Calculated properties

Calculations on Al5NiCo (space group #8) with r2SCAN (remark: doubtful: it includes the strain energy of another functional's geometry) yield a formation energy of -0.19 eV/atom. Calculations on NbZr2HfO8 (space group #25) with PBE yield a DOS near E_F (about ±0.4 eV) of 0.259 states/eV per atom. Calculations on Tl3SbO3 (space group #160) with MACE-MPA-0 (machine-learned potential) (remark: without LO-TO splitting) yield a highest optical phonon frequency at Γ of 565 cm^-1. Calculations on a 2D slab of BaGeO2 (in the PbGeO2 lattice) with WC yield an ionization potential (IP) of 3.00 eV. Calculations on 2H-germanium (uniaxial [11-20] strain of +2.4%) with r2SCAN (remark: without LO-TO splitting) yield a highest optical phonon frequency at Γ of 297 cm^-1. When unstrained Ge (4-layer polytype, P63/mmc) is measured, the highest zone-centre phonon is 299 cm⁻¹ (powder, Raman). Calculations on Si2N2O (space group Cmc21) with r2SCAN yield a calculated min. direct gap of 5.607 eV. Calculations on tetragonal tungstia (space group #130) (uniaxial [110] strain of -1.5%) with CHGNet 0.3.0 (machine-learned potential) yield a cell volume per atom of 14.2 A^3/atom. As measured, unstrained WO3 (P4/ncc) has a volume of 13.74 Å³/atom (diffraction). With HSE06@PBE, we obtain for ZnMg3O4 (space group #221) (-4.5% axial strain along [111] at fixed cross-section) a calculated min. direct gap of 5.065 eV. With PBE, we obtain for zinc-blende SiGe ((001)-plane biaxial strain: -0.75%) a cell volume per atom of 21.9 A^3/atom. Calculations on HfSiN2O (space group #9) with PBEsol (remark: doubtful) yield a direction-averaged hole mass m_h (harmonic mean) of 1.880 m₀. Calculations on Mg2CaSb2 (space group #164) ((10-10)-plane biaxial strain: -1.2%) with PBEsol yield a strain energy of 2.095 meV/atom and an average in-plane stress (tensile positive) of -1.024 GPa. With PBE, we obtain for NiLu4P (space group #124) a net magnetization of 0.00 μB/atom.